Computed values

Ca2Rh3Zn [R-3m, no. 166] by DFT-PBEsol => volume 17.3 Å³/atom
BaCa2GaO4F [I4/mcm] by DFT-PBEsol => volume 13.4 Å³/atom
Co (cobalt) [Cmcm, no. 63], NSP calculation by DFT-PBEsol => volume 10.0 Å³/atom; vs measured: Co (Fm-3m): volume 11.13 Å³/atom (diffraction)
Sn3PtS7Te [R3m, no. 160], +1% uniaxial strain parallel to [0001] by MACE-MPA-0 (machine-learned potential) => volume 24.9 Å³/atom
CaFeNiSi2 [I-4m2, no. 119], under biaxial strain of -3% in the (001) plane, other dimensions fixed by rSCAN => density of states within about 0.2 eV of the Fermi level 0.374 states/eV per atom
In4NAsSb2 [P3m1] by PET-OMat-S (machine-learned potential) => elastic constant C44 13.45 GPa, Poisson's ratio (Hill average) 0.401, Vickers hardness (empirical estimate) 1.361 GPa
Pb5CdSe3Te3 [P3m1, no. 156] by MACE-MPA-0 (machine-learned potential) => elastic constant C44 21.16 GPa, Poisson's ratio (Hill average) 0.359, longitudinal speed of sound in a polycrystal 2.790 km/s, transverse speed of sound in a polycrystal 1.310 km/s, elastic Debye temperature 139.0 K
CrPdP [P-62m], spins parallel by DFT (LDA) => volume 13.2 Å³/atom